Benchmark for C6H11N2O4P (C2221)

Volume
- calculated, r²SCAN+rVV10: 8.89 Å³/atom
- measured: 9.71 Å³/atom (293 K, diffraction)